Calculated properties

SCAN gives V2AlC MAX phase an aggregate shear modulus of 137 GPa, an effective isotropic Young modulus Y of 331 GPa, a Poisson's ratio (polycrystalline average) of 0.207, a C11 of 358 GPa, a C12 of 94.6 GPa and a C13 of 114 GPa. Measurements on it find a shear modulus of 116 GPa (polycrystal, ultrasonic speeds of sound), a Young's modulus of 235 GPa and a Poisson's ratio of 0.2 (211 MAX phase).
AM05 gives diamond-cubic Ge (Fd-3m) an aggregate shear modulus of 49.6 GPa, an effective isotropic Young modulus Y of 119 GPa, a Poisson's ratio (polycrystalline average) of 0.199, a C11 of 115 GPa, a C12 of 41.6 GPa and a C13 of 41.6 GPa. Experimentally, it has a shear modulus of 54.8 GPa, a Young's modulus of 131.6 GPa (isotropic aggregate from single-crystal elastic data), a Poisson's ratio of 0.278 (diamond cubic, 125 to 375 K), a C11 of 128.5 GPa (300 K) and a C12 of 48.3 GPa (single crystal, 298 K, adiabatic).
vdW-DF-cx predicts that triclinic CuWO4 has an aggregate shear modulus of 54.1 GPa, an effective isotropic Young modulus Y of 140 GPa, a Poisson's ratio (polycrystalline average) of 0.295, a C11 of 177 GPa, a C12 of 108 GPa and a C13 of 100 GPa.
BEEF-vdW predicts that TiFe (Pm-3m) has an aggregate shear modulus of 100 GPa, an effective isotropic Young modulus Y of 256 GPa, a Poisson's ratio (polycrystalline average) of 0.276, a C11 of 380 GPa, a C12 of 95.2 GPa and a C13 of 95.2 GPa. Experiment gives it a C11 of 310 GPa (B2 (CsCl type), ultrasonic resonance and velocity) and a C12 of 86 GPa (B2 (CsCl type), ultrasonic resonance and velocity).